Calculated properties

In experiments on MnSn2 (I4/mcm), the volume is 20.13 Å³/atom (diffraction). According to GGA-PBEsol, MnSn2 (manganese distannide) [No. 123] (remark: not the ground state) has a volume per atom of 21.5 Å^3/atom. According to r²SCAN, MgZrZn6 [No. 123] has a volume per atom of 16.1 Å^3/atom. According to r2SCAN+SOC, BaAuSn [No. 194] (ε_biax = -0.75% in the (11-20) plane) has a DOS within ~0.2 eV of EF of 0.974 states/eV per atom, an energy relative to the unstrained structure of 0.715 meV per atom and an average in-plane stress (tensile positive) of -0.461 GPa. According to optB86b-vdW, D019 MoIr3 has a DOS within ~0.4 eV of EF of 0.662 states/eV per atom. At the r²SCAN level, InGa4N2As3 [R3m] shows a volume per atom of 18.9 Å^3/atom. At the GGA-PBEsol level, Ta2PtAl3 [No. 166] (same cell size and shape as Ta2CoAl3) shows a bulk resistivity × MFP, c direction of 13.07 10⁻¹⁶ Ω m². According to r²SCAN, Lu2Pd2Ge [Immm] has a formation energy from the elements of -0.89 eV atom⁻¹. According to DD-r2SCANH, Cs2Na2HgAs2 [No. 166] has a calculated E_gap of 1.81 eV.